GGA-PBEsol predicts that a (10-10)-cut slab of FePt2 (around 13 angstroms thick, outermost iron swapped out for ruthenium) has a DOS within ~0.2 eV of EF of 1.047 states/eV per atom, a spin polarisation of the electronic states near the Fermi level of -2.47 % and a maximum site-projected spin moment of 3.078 μ_B.
r²SCAN predicts that HfAuIn [I4/mmm] has a DOS within ~0.2 eV of EF of 0.252 states/eV per atom.
optB86b-vdW predicts that YbMn2Ge2 [I4/mmm, No. 139] (remark: 4f moments left out) has a DOS within ~0.2 eV of EF of 0.633 states/eV per atom, a spin polarisation of the electronic states near the Fermi level of -20.43 % and a maximum site-projected spin moment of 2.046 μ_B. As measured, YbMn2Ge2 (I4/mmm) has an ordered moment of 3.03 μB (powder, for Mn, 10 K, neutron diffraction).
AM05 gives a (11-20) slab of TaAlN2 [P3m1, No. 156] (4.7-Å-thick slab) a DOS within ~0.2 eV of EF of 0.297 states/eV per atom.